Computed values

HSE03 run on PdCrO2 in C2/m, +1.5% uniaxial strain along [010] finished: maximum atom-resolved spin moment = 2.343 Bohr magnetons [experiment: unstrained PdCrO2 (delafossite, R-3m): ordered moment 2.2 μB (single crystal, for Cr, 2 K, single-crystal neutron diffraction)]
PBEsol+D3(BJ) run on hexagonal CdTe in P63mc, hexagonal finished: bulk modulus B0 = 46 GPa [experiment: CdTe (F-43m): bulk modulus 42.4 GPa]